- Ca$_{3}$RuO$_{6}$ (C2/m, no. 12): MACE-MPA-0 (machine-learned potential) formation energy -2.32 eV/atom
- Y$_{2}$ZrIr$_{3}$ (P4/mmm, no. 123), +2% (001) biaxial strain, out-of-plane dimension fixed: PET-MAD-S 1.6 (machine-learned potential) energy relative to the unstrained cell 13.85 meV/atom, mean in-plane stress, positive in tension 5.542 GPa
- wurtzite CdSe (P63mc), +2.4% uniaxial strain along [1-100]: HSE06 mean electron effective mass 0.11 m_e; vs experiment: unstrained CdSe (P63mc): electron mass = 0.13 m_e (mean value)
- V3Ru4Zn (R-3m): optB86b-vdW density of states within about 0.2 eV of the Fermi level 0.659 states/eV per atom
- hexagonal close-packed Ru, +1.6% biaxial strain parallel to (0001): CHGNet 0.3.0 (machine-learned potential) energy relative to the unstrained cell 7.642 meV/atom, mean in-plane stress, positive in tension 5.285 GPa
- RbAuF4 (P4/mmm): MS0 volume 19.3 Å³/atom; vs experiment: RbAuF4 (I4/mcm): volume = 18.86 Å³/atom (diffraction)
- MnRh2In (P4/mmm), +2% biaxial strain in the (001) plane, other dimensions held: rMS-RPBEl density of states within about 0.2 eV of the Fermi level 0.559 states/eV per atom, mean Fermi velocity 3.344 10⁵ m/s, spin polarisation near the Fermi level 53.83 %, largest spin moment on one atom 3.980 μB
- MoMnAs (P4/nmm, no. 129), under uniaxial strain of -1.5% in the [100] direction: EV93 net magnetic moment 0.00 μB/atom
- V$_{4}$AuAlC$_{2}$ (P$\bar{6}$m2, no. 187): MACE-MPA-0 (machine-learned potential) shear modulus (Hill average) 82.97 GPa, Young's modulus (Hill average) 215.8 GPa, elastic constant C11 296.5 GPa, elastic constant C12 124.2 GPa, elastic constant C13 119.6 GPa, elastic constant C33 302.6 GPa
- SnPbTi$_{2}$O$_{6}$ (Amm2, no. 38): PBEsol formation energy -2.39 eV/atom
- Ca$_{3}$Tl$_{4}$Al$_{2}$ (C2/m, no. 12): r²SCAN volume 26.4 Å³/atom
- Nb4CdGaC2 (P-6m2), on the lattice of Nb4InGaC2: r²SCAN reflectance at 589 nm 43.96 %, refractive index at 589 nm 3.216, extinction coefficient at 589 nm 2.276, refractive index at 193 nm 2.095, extinction coefficient at 193 nm 2.495
- TiCoCu (I4mm, no. 107), at 7.5 GPa: r²SCAN volume 12.2 Å³/atom
- NaHSe (C2/m, no. 12): RPA@r2SCAN (remark: doubtful: it includes the strain energy of another functional's geometry) energy relative to the P4/nmm structure 42.00 meV/atom
- Sn$_{7}$SSe$_{5}$Te (R3m, no. 160): PBEsol formation energy -0.42 eV/atom
- C6H9N3S2 (P21), -1.2% biaxial strain in the (001) plane: HSE06+D3(BJ) mean electron effective mass 2.41 m_e